First-principles data

r2SCAN meta-GGA predicts that antiperovskite Ca3SnO (Pm-3m) has a κL along a at 300 K (BTE, r2SCAN) of 6.95 W/m·K, a κL along b at 300 K (r2SCAN, phonon BTE) of 6.95 W/m·K, a c-axis lattice thermal conductivity at 300 K from the Boltzmann transport equation with r2SCAN of 6.95 W/m·K, a phonon mean free path at 50% cumulative lattice thermal conductivity at 300 K (BTE, r2SCAN) of 13.2 nm, an average LTC at 300 K excluding isotope scattering, from r2SCAN Boltzmann transport calculations of 7.13 W/m·K and a four-phonon scattering rate of heat-carrying phonons normalized to their total rate at 300 K (Boltzmann equation, r2SCAN functional) of 10.4 %. Measurements on Ca3SnO (Pm-3m) find a thermal conductivity of 1.7 W/(m K) (polycrystal, doped, 290 K, four-contact measurement).
r²SCANh predicts that Cd2SnSiP4 (I-4) (remark: without LO-TO splitting) has a top zone-centre optical mode of 464 cm-1.
r²SCAN+rVV10 predicts that Gd3InO6 (Ia-3) (remark: without LO-TO splitting) has a top zone-centre optical mode of 575 cm-1.
r²SCAN+rVV10, at 300 K with vibrations predicts that BiSb (R3m) has an equilibrium volume at 300 K (r2SCAN + phonons) of 33.55 Å³ per atom.
r²SCAN+rVV10 predicts that Hf3SiC2 (0001) (P6_3/mmc) has a γ_surf of 2.7 J/m^2.
r²SCAN+rVV10 gives HfGeSe3 (Pnma) an incompressibility of 26 GPa.
spin-polarised G0W0 from r²SCAN predicts that SrFeIrO6 (P312) (start: r²SCAN) has a lowest empty d level relative to the conduction band minimum (G0W0 on top of r²SCAN) of 0.00 eV.
HSE06 hybrid DFT gives CsGaS2-mC16 (C2/c) a theoretical minimum direct energy gap of 4.44 eV.
DFT (PBEsol) predicts that Heusler Ru2FeSi has an average volume per atom of 12 Å³ per atom.
r2SCAN meta-GGA gives CaPt2Zn4 (P4_2/mnm) an incompressibility of 104 GPa.
r2SCAN meta-GGA predicts that LaRhF6 (R-3) has a net spin moment of 0.0 μB/atom.
a model fitted to full electron-phonon transport (PBEsol, on bands fitted to HSE06's) gives Tl2PbZrSe4 (C2/c) an optimised power factor S²σ for hole doping (directional mean, model calibrated on full matrix elements) of 5.1 μW/(cm K²).